* Ti₃C (Immm, orthorhombic), pH: 1: a Pourbaix diagram (r2SCAN, with tabulated energies of ions and oxides) thermodynamic driving force for aqueous decomposition at pH 1 and a potential of 0.3 V 3.82 eV per atom, mole fraction of constituent elements other than O and H leached or evolved as gas at 0.3 V, pH 1 100 %, Pilling–Bedworth ratio for the O-containing solids formed at pH 1 and 0.3 V 0.0